First-principles data

| compound | symmetry | case | functional | remark | computed E_g (direct) [eV] | expt. |
|---|---|---|---|---|---|---|
| SnPtO₄ | I4₁md | - | hybrid DFT (HSE06) | - | 2.710 | - |
| Zr₂NiS₄ | Cm | - | TM | doubtful: the gap is so narrow that the bands may be crossed or inverted | 0.141 | - |
| CsRbCaCl₄ | - | film with its surfaces parallel to the (100) planes, about 8 Å thick, with cadmium in place of the outermost calcium | HSEsol | - | 4.854 | - |
| CaBiS₂Cl | C2/m | (100) facet, 19.7 Å thick | hybrid DFT (HSE06) | - | 1.996 | - |
| Sr₂ZnNAs | P2₁/m | (100) facet, 13.0 Å thick | DFT (PBEsol) | - | 0.441 | - |
| Ag2ZnSiO4 | I-4 | (100) surface, 7.4 Å film | hybrid DFT (HSE06) | - | 2.289 | - |
| RbScTe₂ | P6₃/mmc | (11-20) facet, 4.3 Å thick | hybrid DFT (HSE06) | - | 2.650 | - |
| ScInN2 | Pmc21 | (010) surface, 6.1 Å film | hybrid DFT (HSE06) | - | 2.720 | - |
| Sr₂ScSbO₆ | - | film with its surfaces parallel to the (010) planes, ~11 Å thick | HISS+SOC | - | 4.442 | - |
| SiSTe | P2₁/c | - | rev-vdW-DF2 | - | 1.784 | - |
| SrBiO₃ | R-3 | (11-20) facet, 9.1 Å thick | hybrid DFT (HSE06) | - | 2.311 | - |
| orthorhombic AgInSe₂ | - | (100) facet, 11.0 Å thick | hybrid DFT (HSE06) | - | 1.619 | bulk AgInSe2 (I-42d): band gap = 1.18 eV |
| TlOCl | Pmmn | nanosheet, 2-layer stack | r²SCAN+D3(BJ) | - | 1.591 | - |
| MgY₂HfO₆ | P2₁/c | (010) facet, 11.3 Å thick | hybrid DFT (HSE06) | - | 4.693 | - |
| CsClF₂ | C2/m | (100) facet, 12.5 Å thick | PBEsol+D3 | - | 3.714 | - |
| AgCu₂PSe₄ | I-42m | (100) facet, 8.6 Å thick | N12-SX | - | 1.661 | - |
| wurtzite InN | P6₃mc | (10-10) facet, 6.1 Å thick | hybrid DFT (HSE06) | - | 1.340 | bulk InN (wurtzite, P63mc): band gap = 0.7 eV (298 K, approximate) |
| AgIn2SbTe2 | Cmc21 | - | r²SCAN+D4 | - | 0.364 | - |
| RhNbSe₂Te₂ | Pm | nanosheet, layer count 1 | HSE06+D3(BJ) | - | 0.668 | - |
| Rb₅Cl₄I | C2/m | - | hybrid DFT (HSE06) | - | 4.959 | - |
| RbIO3 | Pmn21 | (110) surface, 10.9 Å film | hybrid DFT (HSE06) | - | 4.654 | bulk RbIO3 (R3m): optical gap = 4.0 eV (at an unstated temperature) |
| Cs₂RuO₂Cl₄ | I4/mmm | - | hybrid DFT (HSE06) | - | 3.273 | - |
| layered LiRhO2 | R-3m | (11-20) surface, 6.1 Å film | hybrid DFT (HSE06) | - | 1.318 | - |
| CaBe₂P₂ | P-3m1 | - | DFT (PBEsol) | - | 1.350 | - |